r²SCAN run on AuBe (space group P213), neutral B interstitial, 32-atom cell finished: density of states within about 0.4 eV of the Fermi level = 0.140 states/eV per atom
SevenNet-0 (machine-learned potential) run on orthorhombic Mo2GeSi3 (space group Amm2) finished: bulk modulus = 194 GPa
DFT-LDA run on tetragonal PtPd (space group P4/nmm) finished: calculated band gap = 0.0 eV
PW91 run on orthorhombic Ti3HfO8 (space group Immm), tantalum incorporated on the titanium sublattice (site 2 of 2), site fraction 1/9 finished: calculated widest gap near the Fermi level = 2.180 eV, calculated gap between filled and empty levels = 0.000 eV
PET-MAD-S 1.6 (machine-learned potential) run on triclinic AlGa2InSb4 (space group P1), neutral gallium self-interstitial, 32-atom supercell, referenced to the pure elements finished: defect formation energy = 1.6 eV
GGA-PBEsol run on Ta3NbO10 (space group Pm), neutral O vacancy (site 2 of 10), 28-atom cell (remark: doubtful: the moment doesn't fit the electron count, so bands are partly filled on this k-mesh) finished: net spin moment of the cell = 0.610 μB, largest spin moment on one atom = 0.114 μB
PBEsol+D3(BJ) run on (0001)-oriented rhombohedral Cu3InO2 surface (space group R-3m), 16.2 Å thick (remark: doubtful: it includes the strain energy of another functional's geometry) finished: surface energy = 0.5 J/m2
PBE0 run on tetragonal PbTiO3 (space group P4mm) finished: calculated widest gap near the Fermi level = 3.594 eV, calculated gap between filled and empty levels = 3.594 eV
MACE-MPA-0+D3(BJ) (machine-learned potential) run on In2SeS (space group P63mc) (remark: without LO-TO splitting) finished: top optical phonon = 276 cm-1
GGA-PBE run on HfRh3 (space group Pm-3m), neutral Hf vacancy, 32-atom cell, Rh-rich (remark: doubtful) finished: defect formation energy = 2.7 eV
GGA-PBE run on (010)-oriented monoclinic Al2Au2EuK surface (space group Cm), 7.3 Å thick (remark: doubtful) finished: density of states within about 0.2 eV of the Fermi level = 0.775 states/eV per atom, spin polarisation near the Fermi level = 31.32 %
WC run on (11-20)-oriented trigonal VNbC surface (space group P3m1), 6.0 Å thick (remark: doubtful: it includes the strain energy of another functional's geometry) finished: surface energy = 3.5 J/m2
PET-MAD-S 1.6 (machine-learned potential) run on InB3N4 (space group P-43m) finished: shear modulus (Hill average) = 131.5 GPa, Young's modulus (Hill average) = 342.3 GPa, highest zone-centre vibration of the computed cell = 1035 cm⁻¹, energy of mixing from BN and InN in the F-43m structure = 754.4 meV/atom
GGA-PBE run on orthorhombic Ta2O5 (ditantalum pentoxide) (space group Pmmn) finished: calculated widest gap near the Fermi level = 2.127 eV, calculated gap between filled and empty levels = 2.127 eV; vs measured: Ta2O5 (Amm2): band gap 4.0 eV (powder, diffuse reflectance)
r²SCAN run on (010)-oriented monoclinic NiPtGeSi surface (space group P21/m), 3.6 Å thick (remark: doubtful) finished: density of states within about 0.2 eV of the Fermi level = 0.320 states/eV per atom
GGA-PBE run on KPbP (space group Imma) finished: volume = 29 Å³/atom
GGA-PBEsol run on wurtzite BeO (space group P63mc), neutral F interstitial, 36-atom cell finished: largest shift of a host atom = 0.812 Å
DFT-LDA run on monoclinic Al5Zn2 (space group C2/m), nickel incorporated on the zinc sublattice, site fraction 1/10 finished: density of states within about 0.4 eV of the Fermi level = 0.370 states/eV per atom
WC run on (11-20)-oriented trigonal AlInPAs surface (space group P3m1), 6.1 Å thick (remark: doubtful: it includes the strain energy of another functional's geometry) finished: surface energy = 0.7 J/m2
GGA-PBE run on orthorhombic TiZr2HfN4 (space group Cmmm), carbon incorporated on the nitrogen sublattice (next to 2 Hf, 2 Ti and 2 Zr), x_C = 25% finished: density of states within about 0.4 eV of the Fermi level = 0.324 states/eV per atom
GGA-PBEsol run on Ni2B (space group I4/mcm) (remark: doubtful: it includes the strain energy of another functional's geometry) finished: energy of formation = -0.3 eV/atom; vs measured: formation enthalpy -63.8 kJ/mol, or -0.22 eV/atom (tetragonal, 298 K)
PBE+D3(BJ) run on HAlO2 (space group Cmc21), sheet, 2 layers finished: cleavage energy = 1.1 J/m2
PBE0@PBE run on rhombohedral Bi2Te2Se (space group R-3m), 2D sheet, 3 monolayers finished: electron affinity = 4.4 eV
GGA-PBE run on hexagonal SnSi3 (space group P-6m2) (remark: doubtful: the k-mesh, or the interpolation on it, may be too coarse) finished: density of states within about 0.4 eV of the Fermi level = 0.094 states/eV per atom